Simulation summary

crystal; space group; system; theory; result; expt.
TiSnSrBaO₆; Pmm2; -; SevenNet-l3i5 (machine-learned potential); lowest optical phonon at the zone centre (negative if imaginary) 72.21 cm⁻¹; -
NbKO₂S; P4mm; +4.5% biaxial strain parallel to (001), zero out-of-plane strain; PBE; "lowest optical phonon at the zone centre (negative if imaginary) -243.9 cm⁻¹; mean electronic relative permittivity 4.790; long-wavelength refractive index (mean over directions) 2.189"; -
GeWTe₈; P422; -; PBEsol; lowest optical phonon at the zone centre (negative if imaginary) -35.75 cm⁻¹; -
AgLiF₂; P4/mmm; -; PBEsol; lowest optical phonon at the zone centre (negative if imaginary) -205.5 cm⁻¹; -
ordered Mg₀.₅Cd₀.₅Sc₂Al; R3̄m; -; PET-OMat-S (machine-learned potential); lowest optical phonon at the zone centre (negative if imaginary) 88.20 cm⁻¹; -
CdZnSeTe; R3m; +1.5% uniaxial strain along [1-100]; Stillinger-Weber (force field); lowest optical phonon at the zone centre (negative if imaginary) 68.53 cm⁻¹; -
TaNb3Si2C6; P3m1; -; PET-OMAD-S (machine-learned potential); lowest optical phonon at the zone centre (negative if imaginary) 44.46 cm⁻¹; -
BiNb; I4₁md; -; PW91; lowest optical phonon at the zone centre (negative if imaginary) 83.10 cm⁻¹; -
CuPt-ordered GaAlAs2; R3m; -; PET-MAD-S 1.6+D3(BJ) (machine-learned potential); lowest optical phonon at the zone centre (negative if imaginary) 67.21 cm⁻¹; -
rutile SnO2; P42/mnm; +1.2% biaxial strain in the (110) plane; PBE; lowest optical phonon at the zone centre (negative if imaginary) 119.6 cm⁻¹; -
matlockite-type SrFBr; P4/nmm; -1% [110] uniaxial strain; PBE; "lowest optical phonon at the zone centre (negative if imaginary) 82.70 cm⁻¹; mean electronic relative permittivity 3.167; long-wavelength refractive index (mean over directions) 1.780"; unstrained SrFBr (P4/nmm): refractive index 1.711 (powder, at 589 nm, along c, grain immersion in white light)
B1 barium telluride; -; uniaxial strain ∥ [001]: +3.6%, transverse dimensions constant; PBEsol; "lowest optical phonon at the zone centre (negative if imaginary) 68.83 cm⁻¹; mean electronic relative permittivity 6.146; long-wavelength refractive index (mean over directions) 2.479"; "unstrained BaTe (cubic, Fm-3m): refractive index 2.44 (at 589 nm, 298 K); unstrained BaTe (rock-salt, Fm-3m): electronic permittivity 5.66"
ordered AlTe₀.₂₅Se₀.₂₅S₀.₅; P3m1; 1.5 GPa; rVV10; lowest optical phonon at the zone centre (negative if imaginary) 29.07 cm⁻¹; -
orthorhombic silicon disulfide; -; -; PBE+D3(BJ); "lowest optical phonon at the zone centre (negative if imaginary) 84.95 cm⁻¹; mean electronic relative permittivity 4.287; long-wavelength refractive index (mean over directions) 2.070"; -
Ta2O5; Cmmm; +1.6% biaxial strain in the (001) plane, other dimensions held; PBEsol; lowest optical phonon at the zone centre (negative if imaginary) -55.14 cm⁻¹; -
RuLiN; P6₃mc; -; PBEsol; lowest optical phonon at the zone centre (negative if imaginary) 51.33 cm⁻¹; -
ordered HgSe₀.₅Te₀.₅; P4̄m2; -1.5% [001] uniaxial strain; PBE; lowest optical phonon at the zone centre (negative if imaginary) 18.25 cm⁻¹; -
Re₂Ta; I4/mmm; -; PBEsol; lowest optical phonon at the zone centre (negative if imaginary) 121.6 cm⁻¹; -
RuNi₇; Fm3̄m; -; MACE-MPA-0 (machine-learned potential); lowest optical phonon at the zone centre (negative if imaginary) 113.2 cm⁻¹; -
4H-silicon carbide; P6₃mc; under biaxial strain of -1.6% in the (0001) plane; PBEsol; "lowest optical phonon at the zone centre (negative if imaginary) 188.0 cm⁻¹; mean electronic relative permittivity 7.157"; unstrained SiC (4-layer polytype, P63mc): electronic permittivity 6.78 (along c, fit to measured refractive indices)
WC-type hafnium monosulfide; -; -; PBEsol; lowest optical phonon at the zone centre (negative if imaginary) 314.8 cm⁻¹; -
In2PAs; I-42d; -; PET-MAD-S 1.6 (machine-learned potential); lowest optical phonon at the zone centre (negative if imaginary) 60.43 cm⁻¹; -
ordered PbSe₀.₅Te₀.₅; R3̄m; under biaxial strain of +0.5% in the (0001) plane; r²SCAN; lowest optical phonon at the zone centre (negative if imaginary) 13.06 cm⁻¹; -
lithium bismuthate (LiBiO₃); R3̄c; -; revPBE; lowest optical phonon at the zone centre (negative if imaginary) -166.7 cm⁻¹; -